According to r²SCAN+rVV10, MnRb$_{2}$S$_{2}$ (Ibam) has an atomic volume of 29 Å3/atom. In the lab, it shows a volume of 29.44 Å³/atom (diffraction). At the r²SCAN+rVV10 level, BeHg$_{3}$Se$_{4}$ (I$\bar{4}$2m) shows an atomic volume of 25 Å3/atom. According to r2SCAN, MgAg$_{2}$GeO$_{4}$ (I$\bar{4}$) has an atomic volume of 14 Å3/atom. At the r2SCAN level, InAlO3 (Pnma) shows an atomic volume of 10 Å3/atom. According to r2SCAN, La$_{2}$Se$_{3}$O$_{9}$ (Pnma) has an atomic volume of 15 Å3/atom. As measured, La2Se3O9 (Pnma) has a volume of 15.13 Å³/atom (300 K, diffraction). According to r2SCAN, Cu$_{2}$Li$_{2}$TeO$_{6}$ (C2/m) has an atomic volume of 11 Å3/atom. At the r2SCAN level, La3Ga5SiO14 (P3) shows an atomic volume of 13 Å3/atom. At the r2SCAN level, Fe$_{3}$Sr$_{2}$O$_{3}$S$_{2}$ (Pbam) shows an atomic volume of 15 Å3/atom. At the r²SCAN+rVV10 level, NdSBr (P21/c) shows an atomic volume of 28 Å3/atom. As measured, NdSBr (P21/c) has a volume of 27.81 Å³/atom (diffraction). According to r2SCAN, ThOSe (P4/nmm) has an atomic volume of 19 Å3/atom. Experimentally, it has a volume of 19.10 Å³/atom (diffraction). According to r2SCAN, V$_{3}$NiS$_{6}$ (P$\bar{1}$) has an atomic volume of 17 Å3/atom. At the r2SCAN level, Dy$_{2}$Na$_{2}$B$_{2}$TeO$_{10}$ (P2$_{1}$/c) shows an atomic volume of 12 Å3/atom. At the r²SCAN+U level, Mn$_{3}$O$_{5}$B (Pbam) shows an atomic volume of 10 Å3/atom. As measured, it has a volume of 9.74 Å³/atom (diffraction). According to r²SCAN+U, CoSb$_{2}$O$_{6}$ (P$\bar{3}$1m) has an atomic volume of 12 Å3/atom. Experimentally, CoSb2O6 (P42/mnm) has a volume of 11.14 Å³/atom (diffraction). According to r2SCAN, URb$_{2}$O$_{4}$ (I4/mmm) has an atomic volume of 19 Å3/atom. According to r²SCAN+U, V$_{3}$SnO$_{8}$ (Cm) has an atomic volume of 12 Å3/atom. At the r²SCAN+U level, VAlGa$_{2}$O$_{6}$ (C2/c) shows an atomic volume of 10 Å3/atom. According to r2SCAN, BaVS3 (Cmc21) has an atomic volume of 23 Å3/atom. Measurements on it find a volume of 21.73 Å³/atom (diffraction). At the r²SCAN+U level, CaNi$_{2}$FeP$_{3}$O$_{12}$ (Imma) shows an atomic volume of 11 Å3/atom. According to r2SCAN, IrSnCuS$_{4}$ (Imma) has an atomic volume of 19 Å3/atom. According to r²SCAN+rVV10, SnAg$_{2}$BaSe$_{2}$S$_{2}$ (C2) has an atomic volume of 26 Å3/atom. At the r²SCAN+rVV10 level, AgErTe$_{2}$ (P$\bar{4}$2$_{1}$m) shows an atomic volume of 29 Å3/atom. At the r²SCAN+U level, CrTbO$_{3}$ (Pnma) shows an atomic volume of 11 Å3/atom. According to r2SCAN, HgCrO4 (Cmcm) has an atomic volume of 15 Å3/atom. According to r²SCAN+rVV10, MgTe (R3m) has an atomic volume of 33 Å3/atom. In the lab, MgTe (P63mc) shows a volume of 33.00 Å³/atom (diffraction). According to r²SCAN+U, cubic perovskite MnSrO$_{3}$ has an atomic volume of 11 Å3/atom. Measurements on MnSrO3 (P63/mmc) find a volume of 11.64 Å³/atom (diffraction). At the r2SCAN level, Ag3Ni2O4 (P63/mmc) shows an atomic volume of 12 Å3/atom. When it is measured, the volume is 11.72 Å³/atom (diffraction). According to r²SCAN+U, AgMnPO4 (P-1) has an atomic volume of 12 Å3/atom. According to r²SCAN+rVV10, HgCdTe2 (Cm) has an atomic volume of 35 Å3/atom. At the r2SCAN level, two-layer pseudowollastonite (CaSiO$_{3}$) (C2/c) shows an atomic volume of 13 Å3/atom. In the lab, it shows a volume of 13.27 Å³/atom (diffraction). According to r²SCAN+rVV10, cubic BaCl$_{2}$ has an atomic volume of 32 Å3/atom. Experiment gives it a volume of 32.95 Å³/atom (diffraction). At the r2SCAN level, Na$_{2}$CuN$_{4}$O$_{12}$ (P2$_{1}$/c) shows an atomic volume of 13 Å3/atom.